{"compound": "tetragonal Ga₂Se₂Te", "space_group": "No. 109", "system": "-3% uniaxial deformation along [001]", "method": "HSE06", "calculated smallest direct gap [eV]": 2.765}
{"compound": "SrCaPBr", "space_group": "R3m", "method": "HSE06", "calculated smallest direct gap [eV]": 2.540, "hole mass (harmonic mean over directions) [m_e]": 0.733}
{"compound": "Ga2GeTe", "space_group": "I-42d", "method": "r2SCAN", "calculated smallest direct gap [eV]": 0.689}
{"compound": "trigonal TiSn₂S₂Se₄", "space_group": "No. 164", "system": "(0001) biaxial strain, ε = -1.5%", "method": "HSE06+D3(BJ)", "calculated smallest direct gap [eV]": 0.676, "energy relative to the unstrained cell [meV/atom]": 5.370, "mean in-plane stress, positive in tension [GPa]": -2.531}
{"compound": "cubic Cu₃AsS₄", "space_group": "No. 215", "system": "(111) biaxial strain, ε = +3%", "method": "HSE12", "remark": "doubtful", "calculated smallest direct gap [eV]": 1.200, "experiment": "unstrained Cu3AsS4 (Pmn21): smallest direct gap = 1.44 eV (optical and photocurrent spectra)"}
{"compound": "monoclinic BiCaSe₃", "space_group": "No. 12", "system": "cell parameters taken from BaBiSe₃", "method": "TASK", "calculated smallest direct gap [eV]": 1.906}
{"compound": "triclinic In₂LaKI₅Cl", "space_group": "No. 1", "method": "HSE06", "calculated smallest direct gap [eV]": 3.483}
{"compound": "orthorhombic SrB₂Te₄", "space_group": "No. 66", "method": "PBEsol", "calculated smallest direct gap [eV]": 0.214}
{"compound": "hexagonal La₂O₃", "system": "-1.5% uniaxial deformation along [11-20]", "method": "HSE06", "calculated smallest direct gap [eV]": 5.450, "experiment": "La2O3 (C-form, Ia-3): optical gap = 5.6 eV (film, onset of strong absorption, UV absorption edge)"}
{"compound": "Ag2SnSeTe2", "space_group": "Cmc21", "method": "HISS", "calculated smallest direct gap [eV]": 0.977}
{"compound": "LiHg2BSe4", "space_group": "I-4", "method": "HSE06", "calculated smallest direct gap [eV]": 1.636}
{"compound": "rhombohedral Cd₃MgS₂Se₂", "space_group": "No. 160", "system": "pressure: 1.5 GPa", "method": "HSE06", "calculated smallest direct gap [eV]": 1.877}
{"compound": "orthorhombic SnK₂BrI₃", "space_group": "No. 71", "method": "r2SCAN", "calculated smallest direct gap [eV]": 1.016}
{"compound": "Ca2AlTaO6", "space_group": "R-3", "method": "r2SCAN+D3(BJ)-ATM", "calculated smallest direct gap [eV]": 4.830}
{"compound": "vacancy-ordered double perovskite Rb2ZrCl6", "space_group": "Fm-3m", "method": "r2SCAN", "calculated smallest direct gap [eV]": 4.026}
{"compound": "Cd4SSeTe2", "space_group": "P3m1", "method": "r2SCAN", "calculated smallest direct gap [eV]": 0.575}